NpOBr in P4/nmm by r²SCAN -> volume 21.2 Å³/atom
KI (potassium iodide) in Pm3̄m by r²SCAN+rVV10 -> energy of formation -1.65 eV/atom; vs measured: KI (Fm-3m): formation enthalpy -327.65 kJ/mol (298 K)
elpasolite cesium sodium lanthanum chloride by r²SCAN+rVV10 -> volume 32.2 Å³/atom
Ta₂Si (ditantalum silicide) in I4/mcm by r²SCAN+rVV10 -> net moment 0.00 μB/atom
SiO2: α-quartz with 1 N, 2 Na and 2 H added, and 1 O removed, in charge state +1, structure 30810b by PBEsol -> energy from the start -2.26 eV
Na₂Cu₄S₃ in C2/m by r²SCAN -> energy of formation -0.62 eV/atom
KNaSO₄ in P3m1 by r²SCAN -> calculated least direct gap 6.06 eV
spinel cadmium orthosilicate by r²SCAN -> net moment 0.00 μB/atom
NaSbCl₂F₄ in P1̄ by r²SCAN+rVV10 -> density 3.04 g/cm³, cohesive energy 3.50 eV/atom
Pb5Sn4Te10 in R-3m, (0001) surface by r²SCAN -> work function 5.22 eV
Ca₄Cu₃Si₃ in P2₁/m by r²SCAN -> energy of formation -0.42 eV/atom
TiS₃ (titanium trisulfide) in P2₁/m by vdW-DF-cx -> volume 18.0 Å³/atom; vs measured: volume 18.12 Å³/atom (293 K, diffraction)
NbPt in Cmcm, (001) surface plane by GGA-PBE -> surface energy 2.25 J/m2
ThPb₃ in Pm3̄m, (110) surface plane by GGA-PBE -> surface energy 0.59 J/m2
NaCaAcCl₆ in P3 by r²SCAN -> volume 24.7 Å³/atom
RbK₃(O₂)₂ in C2 by HSE -> calculated band gap 4.09 eV